formula  symmetry  system  method  remark  result  lab value
BAl2N3  Cc  +1% biaxial strain in the (100) plane  GGA-PBEsol  -  lowest optical phonon frequency at Γ (imaginary shown as negative) 244.9 cm^-1; average high-frequency dielectric constant 4.896; polarization-averaged long-wavelength refractive index 2.213  -
ZrNbSb  I4/mmm  +1% biaxial strain in the (100) plane  r2SCAN meta-GGA  without LO-TO splitting  highest-frequency Γ mode without LO–TO splitting 241 cm^-1  -
RbCl2  I4/mmm  on the lattice of CsCl2  RS-DDH+SOC  -  calculated min. direct gap 5.303 eV  -
PbSi3Ge4  R3m  -0.75% biaxial strain in the (0001) plane  r2SCAN meta-GGA  -  average volume per atom 23.4 Å^3/atom  -
Mg5ZnO6  R32  -1% biaxial strain in the (0001) plane  WC  -  strain energy 1.826 meV atom⁻¹; avg. in-plane stress (+ = tension) -2.604 GPa  -
Bi3O4Cl  P4/mmm  on the lattice of Bi3O4Br  GGA-PBEsol  -  static ε_r 47.2  -
Cs2RbIrO6  Fm-3m  -  HSE06 hybrid DFT  -  average volume per atom 19.7 Å^3/atom  -
In3Ni2  Immm  -  r2SCAN meta-GGA  -  lowest optical phonon frequency at Γ (imaginary shown as negative) 21.24 cm^-1  -
Ag2ScGaSe4  I-4  -  r2SCAN meta-GGA  -  directionally averaged hole effective mass (harmonic mean) 2.148 m_0  -
TlPF6  R-3m  -  r2SCAN meta-GGA  -  lowest optical phonon frequency at Γ (imaginary shown as negative) -41.95 cm^-1; average high-frequency dielectric constant 2.224; polarization-averaged long-wavelength refractive index 1.491; birefringence (n_e − n_o) 0.028  -
SiH3Cl  Cmc21  at 4 GPa  PBE0  -  calculated min. direct gap 7.277 eV  -
ordered Mg0.25Cd0.5Hg0.25Te  P-42m  -  r2SCAN meta-GGA  -  average volume per atom 34.9 Å^3/atom  -
Sn3CSi  R3m  -  DFT-LDA  -  average volume per atom 22.1 Å^3/atom  -
Ti3Mo  Cmcm  -  GGA-PBEsol  -  calculated density 6.251 g/cm3; average nearest-neighbour interatomic distance 2.666 angstrom; length of lattice vector a 6.517 angstrom; unit cell dimension b 8.996 angstrom; c-axis lattice parameter 4.342 angstrom; average nearest-neighbor distance at the 10-coordinate Mo site 2.795 angstrom  -
Sc3GaO  Pm-3m  -  r2SCAN meta-GGA  -  electron-phonon coupling constant λ 0.370; mean free path of electrons at 300 K 4.630 nm  -
ordered Ga2.5Al1.5N3As  P3m1  -  GGA-PBEsol  without LO-TO splitting  highest-frequency Γ mode without LO–TO splitting 700 cm^-1  -
ordered In0.5Ga0.5S  Pmn21  -1.6% uniaxial strain along [010]  r2SCAN meta-GGA  -  length of lattice vector a 3.790 angstrom; unit cell dimension b 9.974 angstrom; c-axis lattice parameter 4.895 angstrom; calculated density 4.463 g/cm3; average nearest-neighbour interatomic distance 2.415 angstrom; distance from sulfur to the closest atom in its first coordination shell 2.317 angstrom  -
Mg6HgS6Se  R3m  -  r2SCAN+rVV10  -  directionally averaged hole effective mass (harmonic mean) 0.519 m_0  -
orthorhombic tridymite (SiO2)  C2221  -1% uniaxial strain along [001]  non-SCC DFTB (tight binding)  -  average volume per atom 13.7 Å^3/atom  unstrained SiO2 (C2221): volume 15.08 Å³/atom (diffraction)
BaCuSb  Cmcm  -  HISS  -  calculated energy band gap 0.48 eV  -
Mg2Zn3Te5  I-4m2  -0.75% uniaxial strain along [110]  r2SCAN meta-GGA  -  average volume per atom 30.6 Å^3/atom  -
AgV2Ga4  I4/mmm  -  GGA-PBEsol  -  lowest optical phonon frequency at Γ (imaginary shown as negative) -37.76 cm^-1  -
B2 CoSi  -  -  AM05  without LO-TO splitting  highest-frequency Γ mode without LO–TO splitting 299 cm^-1  CoSi (P213): highest zone-centre phonon 420 cm⁻¹ (single crystal, infrared reflectivity)
La2YRu3Si6  C2/m  -  r2SCAN meta-GGA  -  average volume per atom 18.8 Å^3/atom  -
TeAsBr  P63mc  -  DFT-LDA  -  ΔH_f -0.39 eV per atom  -
Mo4Pt3Rh  Cmm2  -  PET-OMat-S (machine-learned potential)  -  lowest optical phonon frequency at Γ (imaginary shown as negative) 97.70 cm^-1  -
Sr3Ca3Pt3Ag2Au  C2  +2.4% biaxial strain in the (100) plane  r2SCAN+SOC  -  DOS within ~0.4 eV of E_F 0.403 states/eV per atom; strain energy 8.672 meV atom⁻¹; avg. in-plane stress (+ = tension) 2.093 GPa  -
ordered Cd0.75Zn0.25Te0.75S0.25  Pmm2  -2% uniaxial strain along [001]  r2SCAN meta-GGA  without LO-TO splitting  highest-frequency Γ mode without LO–TO splitting 260 cm^-1  -
ordered W0.5Mo0.5Al  Cmmm  -  r2SCAN meta-GGA  -  DOS within ~0.2 eV of E_F 0.557 states/eV per atom; mean Fermi velocity ⟨v_F⟩ 7.099 10⁵ m/s; unscreened plasma energy averaged over polarisation directions 7.535 eV; bulk resistivity × MFP, directional mean 7.107 10⁻¹⁶ Ω m²  -
HfNbMo2  Pm  on the lattice of TiNbMo2  HSE06 hybrid DFT  -  DOS within ~0.2 eV of E_F 0.769 states/eV per atom; mean Fermi velocity ⟨v_F⟩ 5.113 10⁵ m/s  -
TaNiAl2  P4/mmm  -  HISS  -  compression modulus 177 GPa  -
Ni5Pb  Cmmm  -  HSE06 hybrid DFT  doubtful: it relaxed to a cell whose proportions differ from the given one's by over 8%  calculated energy band gap 0.00 eV  -